Calculated properties

Calculations on an ultrathin sheet of ordered SnS1.25Se0.75 (Pm) (2-layer stack) with HSE06 hybrid DFT yield a theoretical smallest direct gap of 1.696 eV. Experiment gives bulk SnS1.25Se0.75 (alloy, P-3m1) an optical gap of 1.71 eV (300 K, piezoreflectance).